{"compound": "BiSeBr", "space_group": "P21/m", "method": "rVV10", "atomic volume [Å3/atom]": 32.4}
{"compound": "NiLaCa2Sr", "space_group": "P4/mmm, #123", "system": "-2.25% (100) biaxial strain", "method": "MS1", "atomic volume [Å3/atom]": 35.8}
{"compound": "TiZrGeSi3", "space_group": "C2, #5", "method": "r2SCAN+D3(BJ)", "atomic volume [Å3/atom]": 15.5}
{"compound": "cinnabar-type HgSe", "space_group": "P3221, #154", "system": "-1.5% (11-20) biaxial strain", "method": "r2SCAN+D3(BJ)", "atomic volume [Å3/atom]": 25.9, "lab value": "unstrained HgSe (F-43m): volume = 28.15 Å³/atom (diffraction)"}
{"compound": "HfS2", "space_group": "P21/c, #14", "method": "DFT-PBEsol", "atomic volume [Å3/atom]": 19.5}
{"compound": "ThCaRb2O4", "space_group": "P2/m, #10", "system": "+2.4% (010) biaxial strain", "method": "r2SCAN+D4+SOC", "atomic volume [Å3/atom]": 19.0}
{"compound": "Mg2STe", "space_group": "P3m1, #156", "method": "DFT (LDA)", "atomic volume [Å3/atom]": 26.6}
{"compound": "cubic AlAs", "method": "vdW-DF3-opt1", "atomic volume [Å3/atom]": 23.0, "lab value": "volume = 22.67 Å³/atom (diffraction)"}
{"compound": "AuZrMgLi", "space_group": "F-43m, #216", "method": "PET-OMAD-S+D3(BJ) (machine-learned potential)", "atomic volume [Å3/atom]": 16.7}
{"compound": "InSbSeTe2", "space_group": "C2/m, #12", "system": "+3% [010] uniaxial strain", "method": "BEEF-vdW", "atomic volume [Å3/atom]": 33.0}
{"compound": "OsFrF6", "space_group": "R-3, #148", "method": "DFT-r2SCAN", "atomic volume [Å3/atom]": 18.7}
{"compound": "PtSi4C4Sn", "space_group": "P3m1, #156", "system": "+1.5% (11-20) biaxial strain", "method": "DFT-HSE06", "atomic volume [Å3/atom]": 12.9}
{"compound": "Ge3S5Te", "space_group": "P31m, #157", "method": "r2SCAN+rVV10", "atomic volume [Å3/atom]": 21.5}
{"compound": "Ni6CuNb", "space_group": "Cmmm, #65", "system": "at a pressure of 4 GPa", "method": "DFT-r2SCAN", "atomic volume [Å3/atom]": 11.2}
{"compound": "MgBaSbH", "space_group": "P3m1, #156", "method": "mBEEF", "atomic volume [Å3/atom]": 26.3}
{"compound": "Hf3ZrCN3", "space_group": "Immm", "method": "DFT-r2SCAN", "atomic volume [Å3/atom]": 11.9}